Crystal & Symmetry & Case & experimental value & Theory & Remark & Result \\
\hline
MoTe$_{2}$:Nb ([Nb] = 10^18.5 cm⁻³, growth temperature 650 °C, anion share 0.3) & - & - & - & r2SCAN & an upper limit & log₁₀(compensating charge density/cm⁻³) 12 \\
Tl$_{3}$SbO$_{3}$ & P-3m1 & - & - & HSE06 & - & computed smallest direct band-gap energy E$_{g}$,dir 1.42 eV \\
Si: silicon with 1 As and 1 C added, and 3 Si removed, structure 72c75f & - & - & - & r2SCAN & - & E − E$_{initial}$ -0.36 eV \\
BaSi$_{2}$P$_{2}$ON$_{6}$ & Pmn2$_{1}$ & - & - & r2SCAN & - & theoretical density 4.04 g/cm³; formation energy with respect to competing phases 38 meV atom⁻¹; energy of cohesion 5.48 eV per atom \\
TiPdGe & Pnma & - & - & r2SCAN & - & formation energy -0.73 eV per atom \\
BaRhGa & P4/nmm & - & - & PBE & - & formation energy -0.58 eV per atom \\
Rb$_{2}$Cd$_{2}$O$_{3}$ (10-2) & P2$_{1}$/c & - & - & r2SCAN+rVV10 & - & γ$_{surf}$ 0.61 J m-2 \\
Cs3Rh4Zn2As6 & I4/mmm & (001) surface & - & r2SCAN+rVV10 & - & vacuum work function 1.56 eV \\
NaGdO$_{2}$ & I4$_{1}$/amd & - & - & r2SCAN & - & total magnetic moment per atom 0.00 Bohr magnetons per atom \\
Ba$_{4}$Pd$_{3}$As$_{3}$ & Amm2 & - & - & r2SCAN & - & formation energy -1.06 eV per atom \\
Tl$_{2}$Zn$_{3}$S$_{4}$ & C222 & - & - & HSE06 & - & formation energy -0.66 eV per atom \\
BaAl$_{4}$ (112) & I4/mmm & - & - & r2SCAN & - & γ$_{surf}$ 0.78 J m-2 \\
boron monoarsenide (BAs) & R3m & - & - & DD-r2SCANH with spin-orbit coupling & - & offset of the lowest direct gap above the band gap computed with DD-r²SCANH 1.42 eV \\
epsilon-Ti2N & P42/mnm & compare: elements & volume 12.37 Å³/atom (diffraction), formation enthalpy -397.4 kJ/mol (handbook value quoted as experimental) & RPBE & - & volume calculated with the RPBE functional 12.65 Å^3/atom; energy of formation E$_{f}$ at the RPBE level -1.187 eV per atom \\
Li$_{4}$Sc$_{5}$Po$_{6}$Te$_{4}$ (0001) & P-3m1 & - & - & r2SCAN+rVV10 & - & γ$_{surf}$ 0.17 J m-2 \\
Sc$_{4}$Sn$_{2}$C & I4/mmm & - & - & PBEsol & - & V/N 20.5 Å^3/atom \\
Si$_{2}$(CN$_{2}$)N$_{2}$ & Aea2 & - & - & r2SCAN & - & V/N 13.2 Å^3/atom \\
ordered W$_{0.5}$Mo$_{0.5}$O$_{3}$ & P-1 & - & - & r2SCAN+rVV10 & - & formation energy -2.16 eV per atom \\
GdScPd & P-62m & - & - & PBE & - & formation energy -0.60 eV per atom \\
CdTe: CdTe with 1 In and 1 P added, and 1 Cd and 2 Te removed, in charge state −2, structure 7f0e36 & - & - & - & r2SCAN & - & E − E$_{initial}$ -0.42 eV \\
K$_{4}$O(SO$_{4}$) & I-4 & - & - & r2SCAN & - & V/N 19.6 Å^3/atom \\
ZnAl2Te4 & I-4 & - & - & an optimally tuned hybrid (PBE-based, with a spin-orbit correction) & - & min. direct gap minus E$_{g}$ (optimally tuned hybrid DFT) 0.03 eV \\
cadmium ejected from its lattice site in InP under an applied strain of −2.5% & - & - & - & PBEsol & - & ΔV$_{rel}$ of the defect pair -16.5 Å^3 \\
CdAlCl4 & P-1 & - & - & DD-r2SCANH with spin-orbit coupling & - & offset of the lowest direct gap above the band gap computed with DD-r²SCANH 0.30 eV \\
Zn$_{2}$(AsO$_{4}$)(OH) & Pnnm & - & formation enthalpy -1402 kJ/mol, or -1.614 eV/atom (powder, 298.15 K, acid-solution calorimetry in 5 N HCl) & r2SCAN+rVV10 & - & formation energy -1.52 eV per atom \\
NaCaAs & F-43m & - & - & r2SCAN+rVV10 & - & V/N 27.3 Å^3/atom \\
ZrGa3 & I4/mmm & (112) surface & - & r2SCAN & - & vacuum work function 3.81 eV \\
Yb8Si11 & Imm2 & - & - & r2SCAN+rVV10 & - & V/N 20.1 Å^3/atom \\
AlN: AlN with 2 Ge added, and 2 Al and 1 N removed, in charge state +1, structure a0e9ae & - & - & - & PBEsol & - & E − E$_{initial}$ -1.28 eV \\
dilute solid solution of antimony in silver held at 400 °C and −1.5 GPa & - & - & - & PBEsol energies in the five-frequency model & positive pressure is hydrostatic tension & activation energy for solute diffusion 1.71 eV \\
NiPdAs & P-62m & - & NiPdAs (majakite): density 10.42 g/cm³ (X-ray density) & r2SCAN & - & theoretical density 9.64 g/cm³; energy of cohesion 4.18 eV per atom; N(E$_{F}$) 0.62 per eV per atom \\
HeV$_{10}$Si$_{4}$ & I422 & non-spin-polarized & - & r2SCAN & - & theoretical density 5.16 g/cm³; energy of cohesion 4.44 eV per atom; N(E$_{F}$) 0.738 per eV per atom \\